formula; symmetry; system; method; remark; result; lab value
strontium iron phosphide (SrFe2P2); I4/mmm, tetragonal; at 2.5 GPa; PBEsol; -; atomic volume 15.4 A^3/atom; -
ST12 elemental silicon; -; -; PBE; -; "calculated density 2.540 g/cc; average distance from each atom to its closest neighbor 2.377 Å; unit-cell parameter a 5.676 Å; lattice constant c 6.839 Å; average of the 4 shortest interatomic distances from the Si site 2.384 Å"; "Si (P43212): a = 5.69, c = 6.77 Å (nanostructure, selected-area electron diffraction); Si (cubic, Fd-3m): density 2300 kg/m³, or 2.3 g/cm³"
WAl3 intermetallic; I4/mmm, tetragonal; -; PET-MAD-S 1.6 (machine-learned potential); -; atomic volume 14.9 A^3/atom; -
ordered Zn0.8Cd0.2S; I-4m2, tetragonal; -; HSE06; -; calculated band gap 3.07 eV; Zn0.8Cd0.2S (alloy, F-43m): band gap 3.25 eV (film, 190 nm, optical absorption)
2H-tungsten(IV) selenide; -; -2% (0001) biaxial strain; PBE+D3(BJ); -; conduction-band effective mass 0.40 mₑ; -
HfPd5; F-43m; -; PBE; -; "calculated density 11.90 g/cc; average distance from each atom to its closest neighbor 2.744 Å; unit-cell parameter a 7.347 Å; average of the 16 shortest interatomic distances from the Hf site 3.080 Å"; -
SrCaPI; Pmm2, orthorhombic; at 1.5 GPa; optB88-vdW; -; atomic volume 39.7 A^3/atom; -
zirconium(I) bromide; R-3m, rhombohedral; +0.8% (0001) biaxial strain; vdW-DF-cx; doubtful; DOS within ~0.2 eV of EF 0.182 states/eV per atom; -